Calculated properties

Formula, Symmetry, Case, Functional, Average volume per atom [Å3/atom], lab value
Sc4FeAl3, P4/mmm, +2.4% biaxial strain in the (001) plane, r2SCAN, 18.5, -
LiLuNiSi, "F-43m, no. 216", -, LDA, 13.5, -
C5F2BrI2N, P21/c, -, LDA, 18.3, -
BaIrRh2In4, R-3m, +3% biaxial strain in the (11-20) plane, PBEsol, 22.9, -
V₃Te₂Se₂, "C2/m, no. 12", AFM stacking of FM (010) layers, TM, 19.8, -
FeI₄, "I-42m, no. 121", -, rVV10, 37.5, -
ZrNb₂Mn, "P4/mmm, no. 123", uniaxial [110] strain of +3%, vdW-DF2, 18.5, -
rhombohedral perovskite BiAlO₃, -, -, HSE06, 11.1, -
Y2WMoSn2C, Cm, -, PBEsol, 19.8, -
NaMnO2, P-1, -, r2SCAN, 10.7, NaMnO2 (C2/m): volume 10.70 Å³/atom (diffraction)
Ag₂ZnSiSSe₃, "Cm, no. 8", +1.2% (001) biaxial strain, r2SCAN, 23.6, -
PbGe₃Si₁₄C₂, "Pm, no. 6", -2% (100) biaxial strain, N12, 18.3, -
NiCo₃Si₈, "Cmmm, no. 65", -, SevenNet-0 (machine-learned potential), 13.0, -
AgTiSnS₄, "Imma, no. 74", uniaxial [001] strain of +1%, PBEsol, 20.7, -
D03 Fe₃Ge, -, uniaxial [111] strain of +1.5%, WC, 11.2, unstrained Fe3Ge (P63/mmc): volume 12.21 Å³/atom (diffraction)
CuAg, P21/m, -, HSE06, 15.0, -
CaCuAs, "P-62m, no. 189", -, r2SCAN, 18.9, -
Hg₂Cd₃Se₃Te₂, "Cm, no. 8", -, MACE-MPA-0 (machine-learned potential), 33.0, -
Ta7Ni, I4/mmm, -, BEEF-vdW, 17.5, -
scheelite-type lutetium orthoarsenate, -, -, r2SCAN, 11.3, LuAsO4 (I41/amd): volume 12.53 Å³/atom (diffraction)
Pt₇Pb, "Fm-3m, no. 225", -, PBEsol, 15.9, -
MgIr₂Ga₂, "P4/mbm, no. 127", pressure: 6 GPa, PBEsol, 14.6, -
ZrMoSi, "Pnma, no. 62", -2% (100) biaxial strain, PET-OMat-S (machine-learned potential), 16.6, -
SrB₂S₄, "R-3, no. 148", -, PBEsol, 21.7, volume 21.93 Å³/atom (diffraction)
CaCo₂Ga₂, "I4/mmm, no. 139", -, PET-OMat-S (machine-learned potential), 16.9, -
Bi₂Sb₄O₈BrCl, "I4/mmm, no. 139", -, AM05, 16.6, -
A15 Nb₃Ir, -, +2.4% (111) biaxial strain, r2SCAN, 17.5, unstrained Nb3Ir (Pm-3n): volume 16.89 Å³/atom (diffraction)
manganese aluminum, "Pm-3m, no. 221", +0.5% (110) biaxial strain, SevenNet-l3i5 (machine-learned potential), 12.9, -
LiCaBN₂, "I-4m2, no. 119", -, PBEsol, 15.9, -
ζ′-Au₅Sn, -, -3% (0001) biaxial strain, HSE06, 17.9, unstrained Au5Sn (R32): volume 17.88 Å³/atom (diffraction)
Zr₂VCo₂Cu, "C2/m, no. 12", -, PET-OMat-S (machine-learned potential), 14.7, -
K3BSb2, C2/c, -, HSE06, 37.5, -